* PbCl2-type tin(II) chloride: hybrid DFT (HSE06) volume per atom 30.2 Å3/atom [measured: volume = 26.49 Å³/atom (diffraction)]
* tetragonal BaCuTeF in P4/nmm: r2SCANh volume per atom 23.0 Å3/atom